Within PET-OMat-S (machine-learned potential), ReFe₂Si (space group Fm3̄m) is found to have a mean atomic volume of 12.0 Å³ per atom.

Hf2Mn4Al3 (space group P-3m1) was studied in DFT (PBEsol), where its mean atomic volume equals 13.8 Å³ per atom.

Ba3CaGe2O9 (space group P-3m1) was studied in MACE-MPA-0 (machine-learned potential), where its mean atomic volume equals 14.2 Å³ per atom.

scheelite-type CaMoO4 (space group I41/a) (+0.8% biaxial strain in the (100) plane) was studied in HSE06 hybrid DFT, where its mean atomic volume equals 13.3 Å³ per atom. When unstrained CaMoO4 (I41/a) is measured, the volume is 12.99 Å³/atom (298 K, diffraction).

Within HISS, Ti₄MoGeSi₂ (space group Imm2) is found to have a mean atomic volume of 14.8 Å³ per atom.

C₆H₁₈Cl₄P₂Si (space group P2₁/c) (under 1 GPa pressure) was studied in HSE06+D3, where its mean atomic volume equals 10.4 Å³ per atom. When C6H18Cl4P2Si (P21/c) at ambient pressure is measured, the volume is 11.17 Å³/atom (120 K, diffraction).

Within PET-OMAD-S (machine-learned potential), ordered Mg₀.₅Cd₀.₂₅Zn₀.₂₅S (space group P3m1) (P3m1 ordering, 10% unlike pairs) is found to have a mean atomic volume of 22.2 Å³ per atom.

Within DFT (PBEsol), Hf₃Pt₄ (space group I4/mmm) is found to have a mean atomic volume of 17.6 Å³ per atom.

half-Heusler TiPtSn (space group F4̄3m) was studied in r2SCAN meta-GGA, where its mean atomic volume equals 19.7 Å³ per atom. In the lab, TiPtSn (F-43m) shows a volume of 19.48 Å³/atom (diffraction).

Within DFT (PBEsol), Sc₄In₃N₇ (space group I4/mmm) is found to have a mean atomic volume of 11.8 Å³ per atom.

Within DFT (PBEsol), ZrIrCo₄ (space group F4̄3m) is found to have a mean atomic volume of 12.5 Å³ per atom.

Sr₂CoWO₆ (space group Fm3̄m) was studied in PET-OMat-S (machine-learned potential), where its mean atomic volume equals 12.9 Å³ per atom. Experimentally, Sr2CoWO6 (P21/c) has a volume of 12.39 Å³/atom (diffraction).

MnGaSbS (space group R3m) was studied in DFT (PBEsol) (remark: not the ground state), where its mean atomic volume equals 24.7 Å³ per atom.

Mg2CdZnTe4 (space group Cm) (-1.5% uniaxial strain along [001]) was studied in HSE06 hybrid DFT, where its mean atomic volume equals 32.7 Å³ per atom.

Within PET-OMat-S (machine-learned potential), W₂Al₃C₅ (space group R3̄m) is found to have a mean atomic volume of 10.2 Å³ per atom.

ZrAu₂Al (space group P6₃/mmc) ((0001) in-plane biaxial strain of -2.4%) was studied in DFT (PBEsol), where its mean atomic volume equals 17.7 Å³ per atom.

Within DFT (PBEsol), AgGaSe₂ (space group Ibam) is found to have a mean atomic volume of 22.8 Å³ per atom. When AgGaSe2 (I-42d) is measured, the volume is 24.42 Å³/atom (diffraction).

Within rVV10, Mg₃Zr₄Al (space group P4/mmm) is found to have a mean atomic volume of 21.2 Å³ per atom.

CsMnCl₃ (space group Pm3̄m) was studied in HSE06 hybrid DFT, where its mean atomic volume equals 27.0 Å³ per atom. Experimentally, CsMnCl3 (R3m) has a volume of 28.11 Å³/atom (diffraction).

BaLaBiZrO₆ (space group R3) was studied in r2SCAN meta-GGA, where its mean atomic volume equals 16.7 Å³ per atom.

VW2S6 (space group Cm) was studied in rev-vdW-DF2, where its mean atomic volume equals 17.5 Å³ per atom.

Ti₃TaC₃ (space group Cmcm) ((010) in-plane biaxial strain of -0.8%) was studied in DFT (PBEsol), where its mean atomic volume equals 11.2 Å³ per atom.

YAg₃Al₂ (space group Cmmm) was studied in PET-OMat-S (machine-learned potential), where its mean atomic volume equals 19.3 Å³ per atom.

ZrTi₂NiSi₄ (space group Pm) ((001) in-plane biaxial strain of -3.6%) was studied in TPSS, where its mean atomic volume equals 15.2 Å³ per atom.